Th₃PaC₄ [I4/mmm]
functional: PBEsol
shear modulus: 73 GPa
modulus of elasticity: 188 GPa

Na₂NiF₄ [Pbam], (010)-oriented surface
functional: r²SCAN
surface energy: 0.69 J/m2

K₂PrSbS₄ [P2₁]
functional: r2SCAN+rVV10
ΔEf: -1.47 eV per atom

LiCa₅Mg₉P₉S [P3m1], gap: G0W0, wavelength: 589, thickness: 500
functional: G₀W₀@r2SCAN
calculated G0W0 band gap used for the scissor correction of the spectrum: 1.81 eV
calculated Eg (G0W0): 1.81 eV

NaTaO2 [P-6m2]
functional: r²SCAN
mass density: 8.98 g/cm³
crystal binding energy relative to isolated atoms: 6.10 eV per atom

Hg₃ZnS₄ [P3₁21]
functional: r2SCAN+rVV10
volume: 21.7 A^3/atom

LiCu2GaTi2O8 [Imm2]
functional: HSE06, on the structure from r2SCAN+U, of the electrons alone, at long wavelengths
optical index n: 2.074
Δn: 0.173

CsAgSe [P4/nmm]
functional: r2SCAN+rVV10, harmonic
r2SCAN frequency of the softest cell-doubling mode (imaginary shown as negative): 18 cm-1
largest vibrational wavenumber at the Brillouin-zone centre (r2SCAN, LO shift omitted): 137 cm-1
lowest zone-centre optical mode frequency calculated with r2SCAN (negative if imaginary): 30 cm-1
average phonon frequency (r2SCAN): 80 cm-1
phonon zero-point energy computed with the r2SCAN functional: 14.8 meV/atom
r2SCAN ratio of the top to the bottom of the first phonon gap (1 if gapless): 1.13

Bi2WO6 [Pca21]
functional: HSE06 with spin-orbit coupling
overall uniaxial spin fraction at the conduction band minimum in HSE06: 99 %
difference between the minimum direct gap and the fundamental gap (HSE06+SOC): 0.00 eV
valley splitting energy at the top of the valence band with the HSE06 hybrid functional: 0.000 meV
Rashba contribution to the spin texture at the conduction band edge (HSE06): 39 %
HSE06 Rashba fraction of the VBM spin texture: 0.00 %

CsGeH₃ [P2₁/m], (101̄)-oriented surface
functional: r2SCAN+rVV10
surface energy: 0.23 J/m2

CaCuPt₂O₆ [Cmmm], temperature: 300
functional: Boltzmann equation in r2SCAN
mean relative phonon linewidth at room temperature (BTE, r2SCAN): 0.70 %
coherence fraction κC/(κP + κC) at room temperature from r2SCAN BTE calculations: 1.00 %

Ba₃PdO₄ [Immm]
functional: r2SCAN+rVV10
net magnetization: 0.00 μB per atom

Cu₂CdO₄ [I4₁/a], gap: HSE06, wavelength: 313, period: 100, width: 30, height: 150
functional: r2SCAN+U with the gap of HSE06, with independent particles
real part of the film's complex refractive index at 313 nm: 2.92
film extinction coefficient at 313 nm: 2.37

Pt₂S₃ [R3̄m]
functional: r2SCAN+rVV10
intermediate principal plasma energy normalized to the largest: 1
planar-surface αs: 50 %
daylight transmittance at a film thickness of 10 nm: 22 %
plasmonic FOM (−Re ε/Im ε) at 633 nm: 0.00
spectral reflectance at 633 nm: 49 %
reflectivity difference ΔR between polarisations at λ = 633 nm: 7 points

Ca₂Bi₂TiTa₂O₁₂ [Pc]
functional: r²SCAN
mass density: 7.55 g/cm³
formation energy with respect to competing phases: 0 meV/atom
crystal binding energy relative to isolated atoms: 6.17 eV per atom

BaTeF₆ [P2₁/c]
functional: G₀W₀@r2SCAN
calculated smallest direct gap from G₀W₀, neglecting the electron–hole interaction: 8.46 eV

ScB3 [P6/mmm], (30-32) surface
functional: r²SCAN
surface energy: 1.69 J/m2

Ga₄SnS₄ [Pa3̄]
functional: HSEsol
remark: without LO-TO splitting
highest Γ-point phonon frequency: 374 cm-1

Ag2BeSiS4 [I-42m], (102) surface
functional: r²SCAN
surface energy: 0.47 J/m2

Mo₅As₄Se [P6̄m2]
functional: r²SCAN
mass density: 8.76 g/cm³
formation energy with respect to competing phases: 169 meV/atom
crystal binding energy relative to isolated atoms: 4.42 eV per atom
electronic DOS g(EF): 0.38 per eV per atom

CaBiFeTiO₆ [R3]
functional: r2SCAN+U
calculated Eg (direct): 2.58 eV

GeSe [P6₃mc]
functional: r2SCAN+rVV10
calculated band gap: 0.00 eV
lab value: GeSe (Pnma): band gap 1.0 eV (single crystal, optical absorption)

YAg₂Zn₂V₃O₁₂ [I4₁/acd]
functional: HSE06
calculated band gap: 3.42 eV

SrErS₂ [R3̄m]
functional: r²SCAN
mass density: 5.71 g/cm³
formation energy with respect to competing phases: 33 meV/atom
electronic DOS g(EF): 0.33 per eV per atom

KAuS [Cmcm]
functional: r²SCAN
ΔEf: -0.88 eV per atom

Rb₂AgInSb₂ [Ibam]
functional: r2SCAN+rVV10
ΔEf: -0.43 eV per atom

Be₄Te₃Se [P4̄3m], temperature: 300
functional: Boltzmann equation in r2SCAN
orientationally averaged κ_lat at room temperature from r2SCAN: 40.3 W/(m K)
lattice contribution to the thermal conductivity along the least conducting axis at room temperature, calculated by solving the BTE with the r²SCAN functional: 40.32 W/(m K)
max-to-min anisotropy ratio of the phonon thermal conductivity at room temperature from r²SCAN BTE calculations: 1.00
mean relative phonon linewidth at room temperature (BTE, r2SCAN): 0.33 %
coherence fraction κC/(κP + κC) at room temperature from r2SCAN BTE calculations: 0.43 %

Mo2O5 [Pmmn]
functional: r2SCAN+U
mass density: 4.69 g/cm³

MgNb₂O₄ [Pmma], temperature: 300
functional: Boltzmann equation in PET-MAD, on a structure that the potential relaxed and DFT didn't
average lattice thermal conductivity at room temperature from the Boltzmann transport equation with a machine-learned potential: 22.85 W/(m K)
κL along the highest-κL direction (BTE, MLIP, 300 K): 33.26 W/(m K)
phonon thermal conductivity κph in the direction where it is lowest, from the Boltzmann equation with an ML potential at room temperature: 7.34 W/(m K)
ratio of largest to smallest principal lattice thermal conductivity at room temperature from the phonon Boltzmann equation with a machine-learnt potential: 4.53
isotopically pure mean κL at room temperature (MLIP, BTE): 23.14 W/(m K)
phonon ⟨Γ/ω⟩ at room temperature (MLIP, BTE): 0.79 %

Rb₂InAlSn₄ [P2₁], (100)-oriented surface
functional: r²SCAN
surface energy: 0.35 J/m2

InTeI [P3m1]
functional: r2SCAN+rVV10 with independent particles and HSE06's gap, where absorption reaches 1 per μm
optical absorption edge taken at α = 1 μm⁻¹: 1.90 eV

Ge₇SiO₁₆ [Immm], temperature: 300
functional: r²SCAN
phonon thermal conductivity κph in the direction where it is highest, from the Boltzmann equation with r2SCAN at room temperature: 36.02 W/(m K)
mean κ_lat at room temperature with no phonon–isotope scattering (r2SCAN phonon BTE): 33.24 W/(m K)
relative weight of four-phonon processes in the scattering of heat-conducting phonons at room temperature (r2SCAN Boltzmann transport): 2.4 %
phonon mean free path at 50% cumulative lattice thermal conductivity at room temperature (BTE, r2SCAN): 97.2 nm
r2SCAN-BTE κl ∥ a at room temperature: 30.62 W/(m K)
component of the lattice thermal conductivity tensor along b at room temperature (DFT-r2SCAN, BTE): 29.32 W/(m K)